Crystal	Space group	Case	Method	Result	lab value
Sc2ZnGeO6	P-6m2	-	DFT-PBEsol	calculated density 4.781 g cm⁻³; average nearest-neighbor distance ⟨dNN⟩ 1.928 angstrom; length of lattice vector a 3.358 angstrom	-
La2Al2I	P63/mmc	-	DFT-PBE	calculated density 5.135 g cm⁻³; average nearest-neighbor distance ⟨dNN⟩ 3.000 angstrom; length of lattice vector a 4.398 angstrom; cell parameter along the c axis 17.71 angstrom; mean distance between the aluminum site and the 3 closest atoms 2.548 angstrom	a = 4.372, c = 17.605 Å (diffraction)
NiInSi	I4mm	-	rev-vdW-DF2	calculated density 6.866 g cm⁻³; average nearest-neighbor distance ⟨dNN⟩ 2.552 angstrom; length of lattice vector a 2.948 angstrom; cell parameter along the c axis 11.22 angstrom; mean distance between the nickel site and the 4 closest atoms 2.384 angstrom	-
B2 CoGa	-	+2% (110) biaxial strain	DFT-PBE	calculated density 8.723 g cm⁻³; average nearest-neighbor distance ⟨dNN⟩ 2.486 angstrom; minimum first-shell distance around Ga 2.486 angstrom; distance from Ga to its farthest first-shell neighbor 2.545 angstrom; (110) out-of-plane strain -1.594 %	-
Zn2SSe	R3m	-	DFT-PBE	calculated density 4.592 g cm⁻³; average nearest-neighbor distance ⟨dNN⟩ 2.390 angstrom; length of lattice vector a 3.953 angstrom; cell parameter along the c axis 19.39 angstrom; minimum Zn–neighbor distance d_min 2.356 angstrom	-
TaAl	Pm-3m	-	DFT-PBE	calculated density 10.30 g cm⁻³; average nearest-neighbor distance ⟨dNN⟩ 2.792 angstrom; length of lattice vector a 3.224 angstrom; minimum Al–neighbor distance d_min 2.792 angstrom	-
Ba2PbHf3O9	P4/mmm	-	DFT-PBEsol	calculated density 9.028 g cm⁻³; average nearest-neighbor distance ⟨dNN⟩ 2.240 angstrom; length of lattice vector a 4.145 angstrom; cell parameter along the c axis 12.43 angstrom; mean distance between the hafnium site and the 6 closest atoms 2.072 angstrom	-
rutile-type WO2	-	-	DFT-PBE	calculated density 10.62 g cm⁻³; average nearest-neighbor distance ⟨dNN⟩ 1.980 angstrom; length of lattice vector a 4.995 angstrom; cell parameter along the c axis 2.705 angstrom; mean distance between the tungsten site and the 6 closest atoms 2.032 angstrom	WO2 (MoO2 type, monoclinic, P21/c): density 10.82 g/cm³ (X-ray)
PbSnS3	R3m	-	rev-vdW-DF2	calculated density 5.716 g cm⁻³; average nearest-neighbor distance ⟨dNN⟩ 2.656 angstrom; length of lattice vector a 3.827 angstrom; cell parameter along the c axis 29.00 angstrom; first-shell ⟨d⟩ at the S site 2.860 angstrom	PbSnS3 (orthorhombic, Pnma): density 5.96 g/cm³
ZrSi3O8	Pm	-	DFT-PBE	calculated density 2.947 g cm⁻³; average nearest-neighbor distance ⟨dNN⟩ 1.699 angstrom; length of lattice vector a 5.600 angstrom; length of lattice vector b 3.678 angstrom; cell parameter along the c axis 8.304 angstrom; lattice parameter β (conventional cell) 90.08 degrees	-
Ga4PN3	P-43m	-	DFT-PBEsol	calculated density 5.479 g cm⁻³; average nearest-neighbor distance ⟨dNN⟩ 2.032 angstrom; length of lattice vector a 4.742 angstrom; mean distance between the gallium site and the 4 closest atoms 2.058 angstrom	-
Ba3Cu3SiGe2	R32	-	DFT-PBE	calculated density 5.482 g cm⁻³; average nearest-neighbor distance ⟨dNN⟩ 2.776 angstrom; length of lattice vector a 7.373 angstrom; cell parameter along the c axis 14.97 angstrom; mean distance between the copper site and the 3 closest atoms 2.458 angstrom	-
CdFe2SiO6	P-3m1	-	DFT-PBEsol	calculated density 5.469 g cm⁻³; average nearest-neighbor distance ⟨dNN⟩ 1.873 angstrom; length of lattice vector a 3.398 angstrom; cell parameter along the c axis 10.57 angstrom; mean distance between the iron site and the 5 closest atoms 1.925 angstrom	-
ordered TaS0.5Se1.5	R3m	-	PBE+D3(BJ)	calculated density 8.486 g cm⁻³; average nearest-neighbor distance ⟨dNN⟩ 2.533 angstrom; length of lattice vector a 6.788 angstrom; cell parameter along the c axis 18.56 angstrom	-
MnAuNiIn	P-43m	-	DFT-PBEsol	calculated density 11.44 g cm⁻³; average nearest-neighbor distance ⟨dNN⟩ 2.610 angstrom; length of lattice vector a 6.274 angstrom	-
cubic perovskite KZnF3	-	-	DFT-PBEsol	calculated density 4.030 g cm⁻³; average nearest-neighbor distance ⟨dNN⟩ 2.194 angstrom; length of lattice vector a 4.052 angstrom; mean distance between the zinc site and the 6 closest atoms 2.026 angstrom	density 4.02 g/cm³ (perovskite), a = 4.055 Å
TaGeC2	P63mc	-	DFT-PBE	calculated density 8.574 g cm⁻³; average nearest-neighbor distance ⟨dNN⟩ 2.043 angstrom; length of lattice vector a 3.301 angstrom; cell parameter along the c axis 11.39 angstrom; mean distance between the germanium site and the 4 closest atoms 2.033 angstrom	-
TaZrPt2Te8	P2/m	-	DFT-PBEsol	calculated density 8.717 g cm⁻³; average nearest-neighbor distance ⟨dNN⟩ 2.739 angstrom; length of lattice vector a 5.986 angstrom; length of lattice vector b 7.861 angstrom; cell parameter along the c axis 6.814 angstrom; lattice parameter β (conventional cell) 90.79 degrees	-
GaVC2	P63mc	-	DFT-PBEsol	calculated density 5.042 g cm⁻³; average nearest-neighbor distance ⟨dNN⟩ 1.902 angstrom	-
AgInI4	P-3m1	-	PBE+D3(BJ)	calculated density 6.066 g cm⁻³; average nearest-neighbor distance ⟨dNN⟩ 3.013 angstrom; length of lattice vector a 4.227 angstrom; mean distance between the silver site and the 6 closest atoms 2.953 angstrom	-
Au2BaSnO4	P-3m1	-	DFT-PBE	calculated density 7.467 g cm⁻³; average nearest-neighbor distance ⟨dNN⟩ 2.098 angstrom; length of lattice vector a 3.837 angstrom; cell parameter along the c axis 12.45 angstrom; mean distance between the barium site and the 6 closest atoms 2.623 angstrom	-
cubic Laves phase HfNi2	-	-	DFT-PBEsol	calculated density 12.33 g cm⁻³; average nearest-neighbor distance ⟨dNN⟩ 2.554 angstrom; length of lattice vector a 6.831 angstrom; mean distance between the nickel site and the 6 closest atoms 2.415 angstrom	a = 6.906 Å (diffraction)
ordered Hf0.5Ti0.5O2	C2/m	C2/m ordering, 75% unlike pairs	DFT-PBE	calculated density 6.168 g cm⁻³; average nearest-neighbor distance ⟨dNN⟩ 1.982 angstrom; length of lattice vector a 10.90 angstrom; length of lattice vector b 3.926 angstrom; cell parameter along the c axis 7.830 angstrom; lattice parameter β (conventional cell) 111.1 degrees	Hf0.5Ti0.5O2 (Pbcn): density 7.21 g/cm³
In4Al2N5P	P3m1	-	DFT-r2SCAN	calculated density 5.537 g cm⁻³; average nearest-neighbor distance ⟨dNN⟩ 2.063 angstrom; length of lattice vector a 3.518 angstrom; cell parameter along the c axis 17.19 angstrom; first-shell ⟨d⟩ at the In site 2.160 angstrom	-